DFT results

With LDA (VWN), we obtain for gamma-TiCu (P4/nmm) a density of states within about 0.2 eV of the Fermi energy of 0.603 states/eV per atom and a Fermi velocity averaged over the Fermi surface of 3.958 10⁵ m/s.

With DFT-LDA, we obtain for WNi (P4/mmm, #123) a density of states within about 0.2 eV of the Fermi energy of 0.882 states/eV per atom, a Fermi velocity averaged over the Fermi surface of 4.399 10⁵ m/s, an isotropic shear modulus μ (Hill approximation) of 114.8 GPa, a Young's modulus (Voigt–Reuss–Hill average) of 305.9 GPa, an elastic stiffness constant C11 of 542.2 GPa and an elastic stiffness constant C12 of 151.5 GPa.

With DFT (PBE), we obtain for SnCuIn2 (C2/m, #12) (external pressure of 1 GPa) a density of states within about 0.2 eV of the Fermi energy of 0.384 states/eV per atom and a Fermi velocity averaged over the Fermi surface of 11.21 10⁵ m/s.

Calculations on Au7Zn (P2/m) (-0.75% uniaxial strain along [010]) with DFT-LDA yield a density of states within about 0.2 eV of the Fermi energy of 0.276 states/eV per atom.

With DFT-LDA, we obtain for Bi2Al2Te3 (R-3m, #166) a density of states within about 0.2 eV of the Fermi energy of 0.251 states/eV per atom.

With DFT (PBE), we obtain for Mn2CaPAs (P3m1, #156) (external pressure of 8 GPa) (remark: doubtful) a density of states within about 0.2 eV of the Fermi energy of 0.519 states/eV per atom.

With DFT (r2SCAN), we obtain for PdFeSi4 (R-3m, #166) a density of states within about 0.2 eV of the Fermi energy of 0.300 states/eV per atom.

With optB86b-vdW, we obtain for Ir2CoSi6 (P-3m1, #164) (+2% uniaxial deformation along [1-100]) a density of states within about 0.2 eV of the Fermi energy of 0.335 states/eV per atom, a strain energy per atom of 2.097 meV/atom and a uniaxial stress (tension positive) of 2.169 GPa.

With rSCAN, we obtain for Al2B2N3Sb (Amm2) a density of states within about 0.2 eV of the Fermi energy of 0.178 states/eV per atom.

With DFT-LDA, we obtain for CsCl-type tin telluride a density of states within about 0.2 eV of the Fermi energy of 0.634 states/eV per atom, a Fermi velocity averaged over the Fermi surface of 8.549 10⁵ m/s, a relative energy (rocksalt phase = 0) of 206.2 meV/atom, an isotropic shear modulus μ (Hill approximation) of 13.99 GPa, a Young's modulus (Voigt–Reuss–Hill average) of 38.53 GPa and a polycrystalline Poisson's ratio ν (Hill average) of 0.377. Measurements on SnTe (Fm-3m) find a shear modulus of 20.8 GPa (isotropic average of measured elastic constants), a Young's modulus of 51.2 GPa (ultrasonic pulse echo) and a Poisson's ratio of 0.267 (isotropic average of measured elastic constants).

With LAK, we obtain for ordered Sc2OsIn0.5Al0.5 (Pmmm, #47) a density of states within about 0.2 eV of the Fermi energy of 0.283 states/eV per atom.

With r2SCAN+rVV10, we obtain for WTaP2Cl2 (P-6m2, #187) (remark: doubtful: the k-mesh, or the interpolation on it, may be too coarse) a density of states within about 0.2 eV of the Fermi energy of 0.483 states/eV per atom.

Calculations on Co2Fe4Mn (Fmm2, #42) with DFT (PBEsol) yield a density of states within about 0.2 eV of the Fermi energy of 1.046 states/eV per atom, a spin polarization near E_F of -7.72 % and a maximum spin magnetic moment on a single atom of 2.604 Bohr magnetons.

Calculations on MgCuSe2 (R3m, #160) (-1% uniaxial deformation along [0001]) with DFT (r2SCAN) yield a density of states within about 0.2 eV of the Fermi energy of 0.591 states/eV per atom and a Fermi velocity averaged over the Fermi surface of 3.577 10⁵ m/s.

Calculations on Sn2GeSi (P3m1) with r2SCAN+rVV10 yield a density of states within about 0.2 eV of the Fermi energy of 0.121 states/eV per atom.

With WC, we obtain for Ag2Mg (Immm, #71) (-1.5% uniaxial deformation along [001]) a density of states within about 0.2 eV of the Fermi energy of 0.289 states/eV per atom and a Fermi velocity averaged over the Fermi surface of 12.40 10⁵ m/s.

With DFT (PBEsol), we obtain for MoTiN2 (P-3m1, #164) a density of states within about 0.2 eV of the Fermi energy of 0.270 states/eV per atom and a Fermi velocity averaged over the Fermi surface of 3.698 10⁵ m/s.

Calculations on MoZrN2 (P-3m1, #164) with DFT (PBE) yield a density of states within about 0.2 eV of the Fermi energy of 0.325 states/eV per atom and a Fermi velocity averaged over the Fermi surface of 3.483 10⁵ m/s.

With DFT (PBE), we obtain for CuPt-ordered GaAs0.5Sb0.5 (R3m, #160) (external pressure of 3 GPa) a density of states within about 0.2 eV of the Fermi energy of 0.021 states/eV per atom.

With DFT (r2SCAN), we obtain for rock-salt ZrN (Fm-3m) a density of states within about 0.2 eV of the Fermi energy of 0.327 states/eV per atom, a Fermi velocity averaged over the Fermi surface of 10.38 10⁵ m/s, an isotropic shear modulus μ (Hill approximation) of 157.6 GPa, a Young's modulus (Voigt–Reuss–Hill average) of 394.4 GPa, an elastic stiffness constant C11 of 561.3 GPa and an elastic stiffness constant C12 of 115.7 GPa. Experiment gives it a shear modulus of 159 GPa (NaCl type), a Young's modulus of 510 GPa (fcc), a C11 of 471 GPa (rock salt) and a C12 of 88 GPa (rock salt).

Calculations on ReWSTe3 (P3m1, #156) with DFT (PBE) yield a density of states within about 0.2 eV of the Fermi energy of 0.510 states/eV per atom.

Calculations on Pt3Co3Fe2 (P4mm, #99) (+1% uniaxial deformation along [100]) with PW91 yield a density of states within about 0.2 eV of the Fermi energy of 0.825 states/eV per atom, a spin polarization near E_F of -35.77 % and a maximum spin magnetic moment on a single atom of 2.917 Bohr magnetons.

Calculations on SiIn (I-4m2, #119) (external pressure of 2 GPa) with PW91 yield a density of states within about 0.2 eV of the Fermi energy of 0.504 states/eV per atom and a Fermi velocity averaged over the Fermi surface of 10.13 10⁵ m/s.

With DFT (PBEsol), we obtain for GaSb3SeTe5 (Imm2, #44) (remark: doubtful) a density of states within about 0.2 eV of the Fermi energy of 0.469 states/eV per atom.